DFT results

1. triclinic Re1 S2 Se2 Tc1 [P1̄, no. 2]: vdW-DF-cx mass per unit volume 7.27 g cm⁻³, energy relative to the most stable decomposition products 45 meV/atom
2. monoclinic Hf1 Se3 [P2₁/m, no. 11], (103̄) slab: r2SCAN+rVV10 surface formation energy 0.33 J m⁻²
3. tetragonal C2 S2 Si3 [P4̄m2, no. 115], temperature: 300, mass of: C, mass: 28.0: Boltzmann equation in r2SCAN+D4, with C's mass set to 28 r2SCAN Boltzmann-transport lattice thermal conductivity κ_lat at room temperature, averaged over x, y and z, with the mass of one element artificially changed 99.46 W/m-K, lattice thermal conductivity along the most conductive direction at room temperature (BTE, r2SCAN, atomic mass of one element changed) 146.15 W/m-K, lattice thermal conductivity along the least conductive direction at room temperature (BTE, r2SCAN, one element's atomic mass modified) 6.08 W/m-K, ratio of κph along the most conductive direction to that along the least conductive at room temperature with one element assigned a different mass (Boltzmann transport, r²SCAN meta-GGA) 24.03, r2SCAN BTE isotope-pure κph at room temperature, averaged over directions, with one element assigned a different mass 106.86 W/m-K, mean fractional linewidth ⟨Γ/ω⟩ at room temperature from the phonon BTE (r2SCAN, one element assigned a different mass) 0.22 %
4. orthorhombic Ge3 Se1 Te2 [Cmc2₁, no. 36]: r2SCAN+rVV10 formation energy per atom -0.05 eV/atom
5. cubic Ac3 Ge1 Na1 Te3 [Pm3̄m, no. 221], (210) slab: r2SCAN+rVV10 surface formation energy 0.75 J m⁻²
6. monoclinic Cs1 Ga11 Sb12 [C2, no. 5]: r2SCAN+rVV10 magnetic moment per atom 0.00 μB/atom
7. tetragonal Ca3 O4 Y1 [I4/mmm, no. 139]: GGA-PBEsol shear modulus G 87 GPa, Young's modulus (Y) 213 GPa
8. orthorhombic Be2 O3 Zn1 [Imm2, no. 44]: r²SCAN formation energy per atom -2.47 eV/atom
9. rhombohedral N1 O7 Sc8 [R3̄m, no. 166], (101̄7) slab: r²SCAN surface formation energy 1.29 J m⁻²
10. RuAl6Ge2 [P-62m], (20-21) surface: r²SCAN surface formation energy 0.96 J m⁻²
11. hexagonal Al1 F3 [P6₃22, no. 182]: r²SCAN bulk elastic modulus 104 GPa; vs experiment: Al1 F3 (R-3c): bulk modulus = 53.06 GPa (powder, 295 K, diamond-anvil X-ray diffraction)
12. cubic Ca3 Ir1 La1 [Pm3̄m, no. 221]: r²SCAN mass per unit volume 4.38 g cm⁻³, energy relative to the most stable decomposition products 298 meV/atom, cohesive energy (E_coh) 3.52 eV/atom, total DOS at the Fermi energy 0.79 per eV per atom
13. trigonal Ge10 La8 O13 Si8 [P3̄m1, no. 164]: Meep, on r2SCAN with the gap of HSE06 wire-grid extinction ratio (ER) at λ = 365 nm 23.7 dB, wire-grid polarizer transmittance at 365 nm 67 %
14. chalcocyanite (CuSO₄), temperature: 300: Boltzmann equation in r2SCAN+U (remark: without scattering by spins) Tr(κph)/3 at room temperature from the phonon Boltzmann equation at the r2SCAN+U level 2.28 W/m-K, lattice thermal conductivity along the least conductive direction at room temperature (r2SCAN+U) 2.03 W/m-K, κ_lat anisotropy (most conductive over least conductive direction) at room temperature calculated with r2SCAN+U 1.3
15. orthorhombic C40 Si39 Ti1 [Pmm2, no. 25]: HSE mass per unit volume 3.26 g cm⁻³, energy relative to the most stable decomposition products 31 meV/atom
16. Y4AsS3 [I4/mmm]: r²SCAN shear modulus G 54 GPa, Young's modulus (Y) 135 GPa
17. orthorhombic Hf1 In2 O5 [Pnma, no. 62]: HSE calculated E_gap 3.12 eV
18. Zn4Sb2Te3 [P21212], (015) surface: r2SCAN+rVV10 (remark: may be polar) surface formation energy 0.48 J m⁻²
19. cubic Ga5 Se8 [F4̄3m, no. 216]: r2SCAN+rVV10 magnetic moment per atom 0.00 μB/atom
20. rhombohedral Cd3 Cu6 Sb4 Se12 [R3, no. 146]: r²SCAN bulk elastic modulus 50 GPa
21. monoclinic S4 Sn3 [C2/m, no. 12]: r2SCAN's bands fitted to HSE06's (with spin-orbit coupling) electronic band gap used (HSE06 hybrid functional, spin-orbit effects included) 0.73 eV
22. orthorhombic Sc2 Si3 [Fdd2, no. 43]: linear response in r2SCAN λ 0.36
23. orthorhombic S3 Ta1 [Pnma, no. 62]: vdW-DF3-opt2 mass per unit volume 6.42 g cm⁻³, energy relative to the most stable decomposition products 33 meV/atom, total DOS at the Fermi energy 0.22 per eV per atom; vs experiment: S3 Ta1 (monoclinic, P21/m): density = 6.2 g/cm³ (X-ray diffraction)
24. chalcopyrite ZnSiAs₂: r²SCAN r2SCAN high-frequency relative permittivity 10.92; vs experiment: electronic permittivity = 10.308 (in the basal plane)
25. monoclinic Al1 F5 H1 O1 Rb2 [P2, no. 3]: the Bethe-Salpeter equation for an X-ray absorption spectrum (on r2SCAN's bands) X-ray absorption cross section at the first maximum of the oxygen K edge from the Bethe–Salpeter equation 6.05 Mb
26. cubic As1 Na2 Rb1 [Fm3̄m, no. 225]: HSE calculated direct gap Eg^dir 1.24 eV
27. tetragonal K1 N2 Ta1 [I4̄2d, no. 122], gap: G0W0, wavelength: 248, period: 100, width: 30, height: 150: r2SCAN with the gap of G0W0@r2SCAN, with independent particles film refractive index at 248 nm 2.70, Im(ñ) of the film at 248 nm 1.62
28. tetragonal N4 O1 Ti4 [I4/m, no. 87]: r²SCAN formation energy per atom -2.07 eV/atom
29. orthorhombic O8 Sr3 Ti3 [Pmma, no. 51]: r2SCAN+DMFT at 600 K with no U on the anions DMFT optical spectral weight below 0.5 eV relative to band theory 84 %, DMFT luminous transmittance of a 10 nm thick film 93 %, solar absorptivity of the planar metal surface from dynamical mean-field theory 75 %, α(633 nm) from DMFT 4.6 per μm, 633 nm optical reflectivity within DMFT 10 %, calculated paramagnetic-state gap in the dynamical mean-field theory calculation of optical properties 0.0 eV
30. orthorhombic Al1 Ga12 In1 N14 [Pmc2₁, no. 26]: r²SCAN formation energy per atom -0.67 eV/atom
31. hexagonal Ge1 Mg1 N4 Ti4 [P6₃/mmc, no. 194], (101̄6) slab: r²SCAN work function Φ 4.14 eV
32. AlB2-type BaGa₂: phonons alone in r2SCAN, at 300 K r2SCAN electron mean free path at room temperature 3.8 nm